Computed values

r2SCAN gives c-boron phosphide (+0.8% uniaxial strain along [001]) a calculated smallest valence-to-conduction band gap at the same k-point of 3.588 eV. When BP (F-43m) is measured, the smallest direct gap is 4.25 eV (film, photo- and electroreflectance). HSE06@PBE predicts that tetragonal rutile stannic oxide (+1.5% biaxial strain in the (001) plane) has a calculated band gap of 2.57 eV. Experiment gives unstrained SnO2 (P42/mnm) a band gap of 3.6 eV (bulk). PBEsol predicts that B3 aluminium phosphide (+1% uniaxial strain along [111]) has a ΔE vs. the undeformed cell of 0.894 meV per atom and an applied uniaxial stress (σ > 0 for tension) of 1.446 GPa. PBE predicts that ruthenium metal has an average volume per atom of 13.8 Å³/atom. Experiment gives it a volume of 13.55 Å³/atom (diffraction). LDA predicts that platinum (at 5 GPa) has a density of states N(E) averaged over approximately EF ± 0.2 eV of 1.696 states/eV per atom and a ⟨vF⟩ of 4.514 10⁵ m/s. HSE06@PBE predicts that CuAu-ordered GaAlAs2 in P-4m2 (-1.2% uniaxial strain along [001]) has a calculated smallest valence-to-conduction band gap at the same k-point of 1.793 eV. PBEsol gives C15 ZrV2 a density of 6.720 g/cm³, a mean nearest-neighbour distance of 2.712 Å, a cell parameter a of 7.254 Å and a mean bond length between the Zr site and its 16 nearest neighbours of 3.041 Å. Measurements on ZrV2 (Fd-3m) find a density of 6.4 g/cm³ and a = 7.43 Å (diffraction). rSCAN predicts that Heusler HfPd2Al in Fm-3m has a calculated band gap of 0.00 eV. In the lab, it shows a band gap of 0 eV (L2_1, a metal, no gap).